{"compound": "h-GaTe", "observed": "GaTe (P63/mmc): smallest direct gap = 1.45 eV (film, optical transmission)", "method": "HSE06@PBE", "calculated smallest direct gap [eV]": 1.122}
{"compound": "BiS2 (001)", "space_group": "C2/m", "system": "13.2 Å slab", "method": "PBE0@PBE", "calculated smallest direct gap [eV]": 2.740}
{"compound": "Ge2Si (100)", "space_group": "C2/m", "system": "5.9-Å-thick slab passivated with hydrogen", "method": "HSE06@PBE", "calculated smallest direct gap [eV]": 2.113}
{"compound": "Zn3Be3S4Se2 (010)", "space_group": "Cm", "system": "11.2 Å slab", "method": "HSE06@PBE", "calculated smallest direct gap [eV]": 3.978}